{"formula": "HgCdBe₂S₄", "sg": "I4̄", "xc": "MACE-MPA-0+D3(BJ) (machine-learned potential)", "bulk elastic modulus [GPa]": 79}
{"formula": "wurtzite AlN", "sg": "P63mc", "case": "+2% uniaxial strain along [0001]", "xc": "r²SCAN", "strain energy Es [meV/atom]": 4.424, "stress along the uniaxial loading direction (positive for tension) [GPa]": 7.153}
{"formula": "Al₄BAs₃Sb₂", "sg": "R3m", "xc": "PET-OMat-S (machine-learned potential)", "remark": "without LO-TO splitting", "maximum zone-center phonon frequency (no LO-TO splitting) [cm^-1]": 593}
{"formula": "Tl2Ga2S3Te", "sg": "P3m1", "case": "at 1.5 GPa", "xc": "evGW0@r2SCAN", "computed bandgap [eV]": 0.67}
{"formula": "Ta₂MgC", "sg": "P6₃/mmc", "xc": "HSE06", "DOS near EF (about ±0.2 eV) [states/eV per atom]": 0.222}
{"formula": "Mo₂YSi₂C", "sg": "P4/mmm", "xc": "r²SCAN", "room-temperature resistivity [μΩ-cm]": 59.0}
{"formula": "SnVS₂Se₂", "sg": "P3̄m1", "case": "(0001) plane strained biaxially by +2%, remaining dimensions unchanged", "xc": "rVV10", "mean distance to the closest neighbouring atom [Å]": 2.599, "d_min(S–first shell) [Å]": 2.614, "longest S–neighbour distance in the first coordination sphere [Å]": 2.614}
{"formula": "InTi₂N", "sg": "R3m", "xc": "PET-OMat-S (machine-learned potential)", "average volume per atom [A^3/atom]": 14.6}
{"formula": "PdV", "sg": "Pmma", "xc": "HSE06", "remark": "without LO-TO splitting", "maximum zone-center phonon frequency (no LO-TO splitting) [cm^-1]": 234}
{"formula": "HgMg₄S₂Se₃", "sg": "R3m", "xc": "GGA-PBEsol", "average volume per atom [A^3/atom]": 25.2}
{"formula": "MoN₂", "sg": "P6₃/mmc", "xc": "RS-DDH", "computed bandgap [eV]": 1.44}
{"formula": "PtSn₃S₄Se₂Te₂", "sg": "P1", "xc": "r2SCAN+D3(BJ)", "average volume per atom [A^3/atom]": 25.0}
{"formula": "PbK₆GeSe₆", "sg": "Cm", "xc": "r²SCAN", "mean clamped-ion dielectric constant": 4.439, "mean long-wavelength refractive index": 2.107}
{"formula": "Cd₂ZnPt₆Rh₃", "sg": "C2/m", "xc": "GGA-PBEsol", "DOS near EF (about ±0.4 eV) [states/eV per atom]": 0.796, "Voigt–Reuss–Hill shear modulus [GPa]": 91.02, "E_VRH [GPa]": 241.8, "highest Γ-point phonon frequency of the simulation cell [cm^-1]": 222.0, "formation energy referenced to the Cmmm phases of RhPt₂Zn and RhPt₂Cd [meV/atom]": 5.553, "νH": 0.328}
{"formula": "AgY₄La", "sg": "P4/mmm", "xc": "SevenNet-0 (machine-learned potential)", "lowest optical phonon frequency at Γ (imaginary shown as negative) [cm^-1]": 28.16}
{"formula": "CuKCl₂", "sg": "R3̄m", "xc": "LDA", "average volume per atom [A^3/atom]": 32.1}
{"formula": "NaICl₂", "sg": "C2/c", "case": "(001) in-plane biaxial strain of +1%", "xc": "GGA-PBEsol", "lowest optical phonon frequency at Γ (imaginary shown as negative) [cm^-1]": 27.64}
{"formula": "face-centered cubic Pd", "case": "-0.8% strain applied along the [111] axis", "experimental value": "unstrained Pd (Fm-3m): volume = 14.75 Å³/atom (diffraction)", "xc": "HSE06", "average volume per atom [A^3/atom]": 14.9}
{"formula": "Al₂InP₃", "sg": "Imm2", "case": "at 4 GPa", "xc": "GGA-PBEsol", "lowest optical phonon frequency at Γ (imaginary shown as negative) [cm^-1]": 80.79, "lattice thermal conductivity (κxx + κyy + κzz)/3 at 300 K [W m⁻¹ K⁻¹]": 27.68, "directionally averaged lattice thermal conductivity at 300 K without isotope scattering [W m⁻¹ K⁻¹]": 27.74}
{"formula": "V5Cr", "sg": "P4/mmm", "xc": "GGA-PBEsol", "average volume per atom [A^3/atom]": 12.6}
{"formula": "Zn₃MgS₃Se", "sg": "R3m", "xc": "HSE06", "computed bandgap [eV]": 3.23}
{"formula": "Y2B2O4SeS", "sg": "Cm", "xc": "SevenNet-l3i5 (machine-learned potential)", "Voigt–Reuss–Hill shear modulus [GPa]": 19.10, "E_VRH [GPa]": 50.99, "highest Γ-point phonon frequency of the simulation cell [cm^-1]": 1451, "formation energy referenced to the Cmc21 phases of YBO₂Se and YBO₂S [meV/atom]": 6.617, "νH": 0.335, "vL (polycrystal) [km s⁻¹]": 4.912}
{"formula": "ordered Al₀.₅Ga₀.₅", "sg": "P6̄m2", "xc": "WC", "DOS near EF (about ±0.2 eV) [states/eV per atom]": 0.419, "direction-averaged ωp [eV]": 13.18, "bare in-plane plasma frequency ωp,ab [eV]": 12.68, "ħω_p,c [eV]": 14.14, "directionally averaged resistivity–mean free path product [10⁻¹⁶ Ω m²]": 4.780, "bulk resistivity × MFP, basal plane [10⁻¹⁶ Ω m²]": 5.160}
{"formula": "Ca4SnN4", "sg": "P-1", "xc": "PET-OMat-S (machine-learned potential)", "lowest optical phonon frequency at Γ (imaginary shown as negative) [cm^-1]": 107.1}
{"formula": "Ga₂B₄As₃Sb₃", "sg": "P3m1", "case": "(0001) in-plane biaxial strain of +1%", "xc": "r²SCAN", "strain energy Es [meV/atom]": 2.615, "avg. in-plane stress (+ = tension) [GPa]": 2.177}
{"formula": "Zr₂HfBa₃O₉", "sg": "P3̄m1", "xc": "MACE-MPA-0 (machine-learned potential)", "remark": "without LO-TO splitting", "maximum zone-center phonon frequency (no LO-TO splitting) [cm^-1]": 744}
{"formula": "Sn2GeSi5", "sg": "P-42m", "xc": "SCAN", "hole effective mass (harmonic mean over directions) [m_e]": 0.155}
{"formula": "Sb₂S₃", "sg": "P2₁/c", "experimental value": "Sb2S3 (Pnma): smallest direct gap = 1.72 eV (single crystal, optical absorption)", "xc": "HSE06+D3(BJ)", "computed direct band gap [eV]": 2.343}
{"formula": "Zn₂SnCdTe₄", "sg": "C2/m", "xc": "LDA", "average volume per atom [A^3/atom]": 25.1}
{"formula": "AlYO₃", "sg": "R32", "xc": "GGA-PBEsol", "Voigt–Reuss–Hill shear modulus [GPa]": 77.89, "E_VRH [GPa]": 204.5, "elastic constant C11 [GPa]": 322.1, "elastic constant C12 [GPa]": 154.9, "elastic constant C13 [GPa]": 122.2}
{"formula": "Zn₄CdSe₄Te", "sg": "R3m", "xc": "GGA-PBEsol", "average volume per atom [A^3/atom]": 24.5}
{"formula": "WLi₃O₃F₃", "sg": "R3", "xc": "HSE06", "bulk elastic modulus [GPa]": 64}